[HSE06@PBE] InGaN₂ (P3m1, no. 156), ε = -4.5% along [11̄00], all other strain components zero: theoretical band gap = 1.15 eV [observed: In0.5Ga0.5N (alloy, wurtzite, P63mc): band gap = 1.75 eV (film, 295 K, optical absorption)]
[LDA] zinc-blende SnSi: theoretical band gap = 0.40 eV